Q: What does PET-OMat-S (machine-learned potential) give for Ag$_2$GeSiTe$_4$ (Fmm2) (+2% strain applied along the [001] axis)?
A: The volume is 32.2 Å³ per atom.

Task: estimate the DFT (PBEsol) result for Gd2NiZn3 (Pmm2) (-0.75% uniaxial strain along [010]).
Answer: volume 18.9 Å³ per atom

Task: estimate the MACE-MPA-0 (machine-learned potential) result for Al$_6$Ru$_5$Pt (Cmmm).
Answer: volume 13.7 Å³ per atom

Q: What does DFT (PBEsol) give for AlMo$_5$Ti$_4$ (P4/mmm)?
A: The volume is 15.2 Å³ per atom.

Q: What does r2SCAN meta-GGA give for Cu$_2$Ru (P$\bar{3}$m1)?
A: The volume is 12.4 Å³ per atom.

Task: estimate the r2SCAN+SOC result for SnCuNi$_2$ (Fm$\bar{3}$m).
Answer: volume 12.9 Å³ per atom
In experiments on it, the volume is 13.05 Å³/atom (diffraction).

Task: estimate the vdW-DF3-opt1 result for Au2In2Sb (P-3m1) (+1% biaxial strain in the (0001) plane).
Answer: volume 24.0 Å³ per atom

Task: estimate the HSE06+D3(BJ) result for C6H8N3O5Re (P-1) (at 2 GPa).
Answer: volume 9.2 Å³ per atom
Measurements on C6H8N3O5Re (P-1) at ambient pressure find a volume of 10.56 Å³/atom (292 K, diffraction).

Q: What does r2SCAN meta-GGA give for Zr4MoC4 (I4/m)?
A: The volume is 13.7 Å³ per atom.

Q: What does DFT (PBEsol) give for Pb$_4$Sn$_5$Si$_3$ (P3m1)?
A: The volume is 32.6 Å³ per atom.

Task: estimate the r2SCAN+rVV10 result for WMo$_3$Te$_8$ (Imm2) (-1.6% strain applied along the [100] axis).
Answer: volume 25.6 Å³ per atom

Q: What does SevenNet-0 (machine-learned potential) give for SrB$_2$PtO$_6$ (R$\bar{3}$) ((0001) plane strained biaxially by -3.6%)?
A: The volume is 11.6 Å³ per atom.

Task: estimate the DFT (PBEsol) result for TiSiGe (P2/c) (-1.5% biaxial strain in the (010) plane).
Answer: volume 14.2 Å³ per atom

Q: What does HSE06 hybrid DFT give for Cd3Be2Se4Te (R3m) (+3% uniaxial strain along [0001])?
A: The volume is 25.4 Å³ per atom.

Task: estimate the r2SCAN meta-GGA result for Co3PdPt2 (Amm2).
Answer: volume 13.2 Å³ per atom

Task: estimate the DFT (PBEsol) result for β-zirconium monosilicide (-3% strain applied along the [001] axis).
Answer: volume 17.0 Å³ per atom
Experiment gives unstrained ZrSi (Cmcm) a volume of 17.49 Å³/atom (diffraction).